DFT results

At the HSE06 level, orthorhombic Ag2F5H2(100) (space group Immm) (3.5 Å slab) shows a density of states N(E) averaged over approximately EF ± 0.2 eV of 0.337 states/eV per atom.
According to HSE06, Ga2PAs (space group Pmc21) has an E_f of -0.48 eV per atom.
At the LDA level, a neutral Si vacancy in Ge3Si2C (space group I-4m2) (54-atom cell, from the pure elements) shows a ΔEf of 1.07 eV.
At the HSE06 level, rhombohedral BiCuRb5Sb (space group R3m) shows an E_f of -0.37 eV per atom.
At the HSE06 level, Cs incorporated on the Ba sublattice (Cs_Ba) in orthorhombic Ba2LaPd4Sn3 (space group C222) (1/6 substitution) shows a density of states N(E) averaged over approximately EF ± 0.4 eV of 0.470 states/eV per atom.
At the r2SCAN level, the (001) surface of NiSbS (space group P213) (5.9 Å film) shows a density of states N(E) averaged over approximately EF ± 0.2 eV of 0.613 states/eV per atom.
At the MACE-MPA-0 (machine-learned potential) level, the (010) surface of Ir5Pt (space group Cmmm) (11.6 Å film) shows a surface energy γ of 3.00 J/m2.
According to optPBE-vdW, rhombohedral Mg2Pb3S4Se(11-20) (space group R-3m) (4.0 Å slab) (remark: doubtful: it includes the strain energy of another functional's geometry) has a surface energy γ of 0.31 J/m2.
At the HSE06 level, Sn incorporated on the Sb sublattice (Sn_Sb) in tetragonal Ca4InSb (space group P4/mmm) (1/4 substitution) shows a substitution energy of 1.20 eV.
At the r2SCAN level, monoclinic Al8GaN10Sc (space group C2/m) shows an atomic volume of 8.7 Å3/atom.
According to PBEsol, the (100) surface of Ta6Ru5Rh (space group C2/m) (18.7 Å film) has a surface energy γ of 3.07 J/m2.
According to r2SCAN+D3(BJ), a neutral Lu-site vacancy (V_Lu) in monoclinic AlLu2NbO7 (space group Cm) (33 atoms per supercell) has a net spin magnetic moment per cell of 3 Bohr magnetons and a max. atomic spin moment ms of 0.712 Bohr magnetons.
At the PET-OMat-S (machine-learned potential) level, triclinic Cl2Ni6O19V6 (space group P1) (pair in the middle configuration) (remark: doubtful: the cells may differ in a second way, such as a distortion that only some of them made, so their differences needn't come from the stated change) shows a defect pairing energy (negative when pairing is favourable) of 0.008 eV.
At the r2SCAN level, Hf incorporated on the vanadium sublattice (Hf_V) in B-vanadium pentoxide (1/8 substitution) shows a calculated maximum gap around the Fermi energy of 1.947 eV and a calculated E_LUMO − E_HOMO of 0.000 eV. When undoped V2O5 (Pmmn) is measured, the optical gap is 2.31 eV (powder, diffuse reflectance).
According to PET-OMat-S+D3(BJ) (machine-learned potential), orthorhombic zirconium tetrafluoride (space group Ccce) has an atomic volume of 12.6 Å3/atom. When ZrF4 (P42/m) is measured, the volume is 12.04 Å³/atom (293 K, diffraction).
At the LDA level, the (101) surface of Mg4Y5Zn (space group P4/mmm) (10.8 Å film) shows a density of states N(E) averaged over approximately EF ± 0.2 eV of 1.240 states/eV per atom.
At the PBEsol level, Fe substituting for Cu (site 1 of 2) in Cu3AsS4 (space group Pmn21) (1 in 12) (remark: doubtful: the moment doesn't fit the electron count, so bands are partly filled on this k-mesh) shows a calculated E_LUMO − E_HOMO of 0.000 eV.
At the PBEsol0 level, Cd6Zn2S2AsSe5 (space group Pm) (close pair) shows a calculated E_LUMO − E_HOMO of 0.000 eV.
At the HSE06 level, Zr4CuAs (space group P4/mcc) (remark: doubtful: it includes the strain energy of another functional's geometry) shows an E_f of -0.54 eV per atom.
At the PET-MAD-S 1.6 (machine-learned potential) level, the (100) surface of YRh2As2 (space group P4/nmm) (8.3 Å film) shows a surface energy γ of 0.94 J/m2.
According to HSE06, trigonal AsO6PtTl(11-20) (space group P312) (7.6 Å slab) has a calculated energy band gap of 1.64 eV.
At the SevenNet-l3i5 (machine-learned potential) level, tetragonal Co9Fe2Mn (space group P4/mmm) shows a Hill shear modulus of 84.86 GPa, a Young's modulus (Voigt–Reuss–Hill average) of 225.6 GPa, an elastic constant C11 of 329.4 GPa, an elastic constant C12 of 102.0 GPa, an elastic constant C13 of 209.8 GPa and an elastic constant C33 of 324.8 GPa.
At the r2SCAN level, NdTeCl (space group P4/nmm) shows an atomic volume of 27.4 Å3/atom.
According to r2SCAN, Rh incorporated on the Co sublattice (Rh_Co) (site 2 of 2) in trigonal CaCo2P2 (space group P3221) (1/12 substitution) has a substitution energy of -0.53 eV.
At the r2SCAN level, orthorhombic B3IrNb(001) (space group Cmcm) (9.5 Å slab) shows a density of states N(E) averaged over approximately EF ± 0.2 eV of 0.210 states/eV per atom.
According to vdW-DF3-opt2, orthorhombic Al4Cu2NiRu (space group Amm2) has a density of states N(E) averaged over approximately EF ± 0.4 eV of 0.318 states/eV per atom.
At the SOGGA11 level, Pd incorporated on the Cu sublattice (Pd_Cu) (next to 12 Co, 3 Cu and 1 Nb) in monoclinic Co8Cu2NbTi (space group Cm) (1/6 substitution) shows a density of states N(E) averaged over approximately EF ± 0.4 eV of 1.504 states/eV per atom, a near-EF spin polarization of -36.68 %, a net spin magnetic moment per cell of 20.89 Bohr magnetons and a max. atomic spin moment ms of 1.307 Bohr magnetons.
According to OFR2, Ta incorporated on the Zr sublattice (Ta_Zr) in hexagonal Hf6MnZr2 (space group P-62m) (1/6 substitution) has a density of states N(E) averaged over approximately EF ± 0.4 eV of 1.129 states/eV per atom.
At the r2SCAN level, neutral H at an interstitial site (H_i) in triclinic Cr2MnSe4 (space group P-1) (28 atoms per supercell) shows a net spin magnetic moment per cell of 1 Bohr magnetons and a max. atomic spin moment ms of 4.176 Bohr magnetons.
According to PBEsol+DMFT, a neutral Co-on-Ag antisite defect (Co_Ag) in cubic AgCo4Nb (space group F-43m) (24 atoms per supercell) has a max. long-lived d moment (PM state) of 1.474 Bohr magnetons and a highest instantaneous on-site magnetic moment of the d electrons of 1.822 Bohr magnetons.
At the PBEsol+DMFT level, SrPbCu4O6 (space group C2/m) shows a max. long-lived d moment (PM state) of 0.793 Bohr magnetons and a highest instantaneous on-site magnetic moment of the d electrons of 0.921 Bohr magnetons.
At the HSE06 level, rhombohedral Al4CoIr2(0001) (space group R-3m) (6.6 Å slab) (remark: doubtful: it includes the strain energy of another functional's geometry) shows a surface energy γ of 1.67 J/m2.